{"formula": "Gd2Ge2O7", "sg": "C2/m", "case": "(110) surface, 11.1 Å film", "xc": "GGA-PBEsol", "largest local magnetic moment (spin contribution) [μ_B]": 6.857}
{"formula": "MnFe2Al", "sg": "I4/mmm, no. 139", "xc": "optPBE-vdW", "largest local magnetic moment (spin contribution) [μ_B]": 2.109}
{"formula": "Tl2ReBr6", "sg": "C2/m, no. 12", "case": "two-dimensional crystal, 2L", "xc": "SCAN", "remark": "not the ground state", "largest local magnetic moment (spin contribution) [μ_B]": 2.391}
{"formula": "Ti2Fe2IrRhAl2", "sg": "P-4m2", "case": "neutral Ir-on-Al antisite, 32-atom cell", "xc": "GGA-PBEsol", "largest local magnetic moment (spin contribution) [μ_B]": 0.520}
{"formula": "elpasolite K2NaCrF6", "xc": "r2SCAN+rVV10", "largest local magnetic moment (spin contribution) [μ_B]": 2.538}
{"formula": "Sr3CoPtO6", "sg": "R-3c, no. 167", "case": "Fe substitutional on Co (Fe(Co)), site fraction 1/4", "xc": "r2SCAN+rVV10", "remark": "doubtful: the run may have ended in a false, metastable or unconverged electronic or spin state", "largest local magnetic moment (spin contribution) [μ_B]": 3.890}
{"formula": "K2WCl4Br2", "sg": "I4/m", "case": "neutral Cu interstitial, 36-atom cell", "xc": "HSE", "largest local magnetic moment (spin contribution) [μ_B]": 1.669}
{"formula": "BeLa3CrS7", "sg": "P6_3, no. 173", "xc": "GAM", "remark": "not the ground state", "largest local magnetic moment (spin contribution) [μ_B]": 3.163}
{"formula": "MgCoF5", "sg": "C2/c, no. 15", "xc": "DFT-LDA", "remark": "not the ground state", "largest local magnetic moment (spin contribution) [μ_B]": 3.146}
{"formula": "Np2Se5 (001) surface", "sg": "P4_2/nmc, no. 137", "case": "film 10.3 angstroms in thickness", "xc": "HSE", "remark": "doubtful: the k-mesh, or the interpolation on it, may be too coarse", "largest local magnetic moment (spin contribution) [μ_B]": 3.660}
{"formula": "MnAu4Ag (101) surface", "sg": "P4/mmm, no. 123", "case": "film 9.4 angstroms in thickness", "xc": "LDA (VWN)", "remark": "not the ground state", "largest local magnetic moment (spin contribution) [μ_B]": 3.986}
{"formula": "Ti5TaCo6", "case": "(010)-oriented film, ~12 Å thick ({110} of the parent cubic lattice), outermost Co replaced by Ni", "xc": "r²SCAN", "remark": "doubtful", "largest local magnetic moment (spin contribution) [μ_B]": 1.369}
{"formula": "Ga23GeSe12S12", "sg": "P31m, no. 157", "xc": "r2SCAN-L", "largest local magnetic moment (spin contribution) [μ_B]": 0.182}
{"formula": "Co3PdN", "sg": "Pm-3m, no. 221", "xc": "HSE12s", "remark": "doubtful: the cells may be in different spin or electronic states, so their differences needn't come from the stated change", "largest local magnetic moment (spin contribution) [μ_B]": 2.216, "experimental value": "Co3PdN (Pm-3m): ordered moment = 1.2 μB (film, for Co, magnetometry)"}
{"formula": "Ba3Fe2O5Br2", "sg": "I2_13, no. 199", "xc": "LDA+U", "remark": "not the ground state", "largest local magnetic moment (spin contribution) [μ_B]": 4.266}
{"formula": "Han purple (BaCuSi2O6)", "sg": "I4/mmm, no. 139", "xc": "r²SCAN", "largest local magnetic moment (spin contribution) [μ_B]": 0.680}
{"formula": "Ni5O8 (100) surface", "sg": "C2/m, no. 12", "case": "film 4.5 angstroms in thickness", "xc": "r²SCAN", "remark": "not the ground state", "largest local magnetic moment (spin contribution) [μ_B]": 1.440}
{"formula": "La2MnNiO6", "sg": "P2_1/c, no. 14", "xc": "AM05", "largest local magnetic moment (spin contribution) [μ_B]": 2.701, "experimental value": "La2MnNiO6 (double perovskite): ordered moment = 3 μB (ceramic, for Mn, neutron diffraction)"}
{"formula": "KMnSbI6", "sg": "P312", "case": "(11-20) surface, 3.8 Å film", "xc": "r2SCAN+rVV10", "remark": "doubtful: the result may have an error that comes from the set-up or the analysis", "largest local magnetic moment (spin contribution) [μ_B]": 4.522}
{"formula": "BaSrRu2O6", "sg": "I-42m, no. 121", "xc": "HSE", "largest local magnetic moment (spin contribution) [μ_B]": 1.251}
{"formula": "CsCrTe2", "sg": "C2/m, no. 12", "xc": "r2SCAN+rVV10", "largest local magnetic moment (spin contribution) [μ_B]": 3.408}
{"formula": "iron(III) oxybromide", "sg": "P2/c, no. 13", "xc": "optB88-vdW", "largest local magnetic moment (spin contribution) [μ_B]": 3.684}
{"formula": "RbMg4Sb3", "sg": "P4/mmm, no. 123", "case": "neutral Sb vacancy (V(Sb)) (4-fold site), supercell of 32 atoms", "xc": "TASK", "largest local magnetic moment (spin contribution) [μ_B]": 0.034}
{"formula": "manganese orthogermanate", "case": "(010)-oriented film, thickness of about 14 Å, with substitution of the outermost Mn by Co", "xc": "HISS", "largest local magnetic moment (spin contribution) [μ_B]": 4.382}